Calculated properties

When Sc2Rh5BeB2 (P4/mbm) is calculated with r2SCAN, the formation energy is -0.88 eV/atom.

We ran r2SCAN+rVV10 on NaLiZnTe2 (P3m1) and found that its formation energy is -0.90 eV/atom.

We ran r2SCAN on Ti4ZnBi2 (I4/mcm) and found that its formation energy is -0.27 eV/atom.

We ran r2SCAN on Sc3Fe2Si3 (Cmcm) and found that its formation energy is -0.68 eV/atom.

When ScIn3Se6 (R3) is calculated with r2SCAN, the formation energy is -0.95 eV/atom.

We ran r2SCAN on ScPd7 (Fm-3m) and found that its formation energy is -0.45 eV/atom.

Measurements on Mg2Si (Fm-3m) find a formation enthalpy of -67 kJ/mol. When Mg2Si (Fm-3m) is calculated with r2SCAN, the formation energy is -0.20 eV/atom.

When MnFe5Co6 (Immm) is calculated with r2SCAN, the formation energy is -0.23 eV/atom.

We ran r2SCAN on GdCuO2 (R-3m) and found that its formation energy is -2.50 eV/atom.

When Sr2Ta5O9 (P4/mmm) is calculated with r2SCAN, the formation energy is -2.82 eV/atom.

When Ca3SbBO3 (P63/mmc) is calculated with r2SCAN, the formation energy is -2.60 eV/atom.

We ran revTPSS on CaNi2As2 (I4/mmm) and found that its formation energy is -0.66 eV/atom.

We ran r2SCAN on Ta2FeB2 (P4/mbm) and found that its formation energy is -0.72 eV/atom.

We ran r2SCAN on SiPN3 (P21) and found that its formation energy is -0.81 eV/atom.

Experimentally, LaN (Fm-3m) has a formation enthalpy of -71.5 kcal/mol, or -1.55 eV/atom (298 K). We ran r2SCAN+rVV10 on wurtzite lanthanum mononitride (P63mc) and found that its formation energy is -1.54 eV/atom.

When TiW7 (Im-3m) is calculated with r2SCAN, the formation energy is -0.06 eV/atom.

Experiment gives HgSO4 (Pmn21) a formation enthalpy of -704.17 kJ/mol (298 K). When HgSO4 (mercury(II) sulfate) (F-43m) is calculated with r2SCAN, the formation energy is -0.92 eV/atom.

We ran r2SCAN on Cs2TlF6 (Fm-3m) and found that its formation energy is -2.23 eV/atom.

We ran r2SCAN+rVV10 on V3O7(OH) (P21/m) and found that its formation energy is -2.30 eV/atom.

We ran r2SCAN on Co3Sn2S2 (R-3m) and found that its formation energy is -0.29 eV/atom.

We ran r2SCAN on CaYMn4Ge4 (P4/mmm) and found that its formation energy is -0.55 eV/atom.

We ran r2SCAN on Ba3Ti2O6 (I4/mmm) and found that its formation energy is -3.09 eV/atom.

We ran r2SCAN on ScPd2B (P6222) and found that its formation energy is -0.68 eV/atom.

When Ag2SnSe2S (Cmc21) is calculated with r2SCAN+rVV10, the formation energy is -0.27 eV/atom.